Computed values

Calculations on CsCl-type CsF in Pm$\bar{3}$m with r2SCAN yield an average volume per atom of 24.0 Å3/atom. Experimentally, CsF (Fm-3m) has a volume of 27.11 Å³/atom (diffraction).
With r2SCAN, we obtain for the (2$\bar{1}$2) facet of BaHf$_{7}$AsO$_{16}$ in P1 a γ$_{surf}$ of 0.92 J/m².
With HSE06, we obtain for In$_{2}$TeSe in R3m a computed energy band gap of 0.80 eV.
Calculations on the (211) facet of pyrochlore Gd$_{2}$Mn$_{2}$O$_{7}$ with r2SCAN (remark: with the H2O split) yield a ΔE$_{ads}$(H$_{2}$O) at a metal/metalloid cation site of -3.03 eV.
With HSE06+D3, we obtain for Bi$_{2}$SiS$_{4}$ in R$\bar{3}$m an E$_{f}$ of -0.23 eV/atom.
Calculations on Hf$_{5}$Ge$_{4}$ in Pnma with r2SCAN yield a calculated density of 11.74 g/cc, an energy relative to the most stable decomposition products of -35 meV atom⁻¹, an E$_{coh}$ of 6.02 eV/atom and an electronic density of states at the Fermi level N(E$_{F}$) of 0.36 per eV per atom.
Calculations on tetragonal zircon BiVO$_{4}$ with HSE06 yield a computed E$_{g}$ (direct) of 3.74 eV.
Calculations on Rb$_{3}$BaNb$_{4}$(PO$_{4}$)$_{8}$ in C2/m with PBEsol (remark: the magnetic order is undecided) yield a maximum local magnetic moment of 0.12 μ_B, a net magnetization of 0.02 T and an absolute DOS spin polarization at E$_{F}$ of 94 %.